First-principles data

1. La<sub>2</sub>LuAlO<sub>6</sub> (No. 12), uniaxially strained by -1.2% along [010]: PBE0@PBE computed minimum direct energy gap 6.936 eV
2. Cd<sub>2</sub>SeTe (No. 8): HSE06@PBE computed minimum direct energy gap 1.121 eV
3. HfZrSi2O8 (I-4), +2% uniaxial strain along [001]: HSE06 computed minimum direct energy gap 6.391 eV
4. magnesium metasilicate (No. 44), initial space group Imm2: HSE06@PBE computed minimum direct energy gap 6.548 eV [observed: MgSiO3 (enstatite, Pbca): band gap = 8.8 eV (300 K, normal-incidence specular reflectance)]
5. CdP4 (P21/c): HSE06 (remark: doubtful: the step to a band edge, which was taken from another method's bands, may not hold here) computed minimum direct energy gap 1.041 eV [observed: band gap = 0.91 eV]
6. Ba<sub>4</sub>HfO<sub>6</sub> (No. 167): PBE0@PBE computed minimum direct energy gap 5.372 eV
7. PbCdF<sub>4</sub> (No. 123), uniaxially strained by +3% along [110]: GW (G0W0 from LDA) computed minimum direct energy gap 5.781 eV
8. BaPbSn<sub>2</sub>O<sub>6</sub> (No. 123), uniaxially strained by -0.5% along [001]: WC computed minimum direct energy gap 1.502 eV
9. B3AlN2P2 (P3m1): HSE06 computed minimum direct energy gap 1.663 eV
10. defect chalcopyrite mercury gallium selenide, +2% biaxial (001) strain at constant perpendicular cell length: PBE0@PBE computed minimum direct energy gap 2.352 eV [observed: unstrained HgGa2Se4 (thiogallate, I-4): smallest direct gap = 1.95 eV (300 K, optical)]
11. Ga<sub>2</sub>Al<sub>2</sub>B<sub>3</sub>As<sub>7</sub> (No. 119), uniaxially strained by +2.4% along [100]: PBEsol computed minimum direct energy gap 0.363 eV
12. VCoSi (No. 216), biaxial ε<sub>∥</sub> = +1%, (001) plane: GW (G0W0 from PBE) computed minimum direct energy gap 1.607 eV
13. wurtzite indium phosphide (No. 186), biaxial ε<sub>∥</sub> = +1%, (0001) plane: PBE+D3(BJ) computed minimum direct energy gap 0.639 eV [observed: InP (P63mc): band gap = 1.42 eV (nanostructure, 300 K, photoluminescence)]
14. In<sub>3</sub>Sb<sub>2</sub>As (No. 156), shear strain of +0.75% between the [0001] and [11-20] directions: B3LYP (remark: doubtful: the run may have ended in a false, metastable or unconverged electronic or spin state) computed minimum direct energy gap 0.510 eV
15. In2SeS (Pm), -3% uniaxial strain along [100]: LDA (VWN) computed minimum direct energy gap 0.447 eV
16. InGaPAs (Pm): PBEsol computed minimum direct energy gap 0.255 eV